At the r2SCAN level, orthorhombic Ti2CuAl (Pmmm, orthorhombic) (at a pressure of 4 GPa) shows an average volume per atom of 14.6 Å^3/atom. At the HSE06 level, FeCo3 (P-6m2) (remark: doubtful) shows an average volume per atom of 12.2 Å^3/atom. According to r2SCAN, rhombohedral Pt4GeTe5 (R-3m, rhombohedral) (+1.2% isotropic strain within the (11-20) plane) has an average volume per atom of 22.3 Å^3/atom. According to r2SCAN, tetragonal Ca2Cu3AlSn4 (P-4m2, tetragonal) has an average volume per atom of 21.5 Å^3/atom. According to MACE-MPA-0 (machine-learned potential), BaVO3 (Pm-3m) has an average volume per atom of 12.9 Å^3/atom. According to SevenNet-l3i5+D3(BJ) (machine-learned potential), rhombohedral In5N2P2Sb (R3m, rhombohedral) (at a pressure of 3 GPa) has an average volume per atom of 21.5 Å^3/atom. Experimentally, Ni (Fm-3m) has a volume of 10.94 Å³/atom (293 K, diffraction). At the HSE12s level, Ni (R-3m) (remark: doubtful) shows an average volume per atom of 12.4 Å^3/atom. According to r2SCAN, cubic Cs2RbLaF6 (Fm-3m, cubic) has an average volume per atom of 24.6 Å^3/atom. According to r2SCAN, rhombohedral Hg4Cd3Se2Te5 (R3m, rhombohedral) has an average volume per atom of 33.6 Å^3/atom. At the HSEsol level, Ta2TiSi3C6 (P3m1) shows an average volume per atom of 11.8 Å^3/atom. At the LDA level, YSn2 (Cmcm) (-1.2% biaxial strain in the (001) plane) shows an average volume per atom of 24.4 Å^3/atom. In the lab, unstrained CaWO4 (I41/a) shows a volume of 13.03 Å³/atom (diffraction). According to PBEsol, tetragonal calcium tungstate (CaWO4) (I41/a, tetragonal) ([001] axis strained uniaxially by +3%) has an average volume per atom of 13.0 Å^3/atom.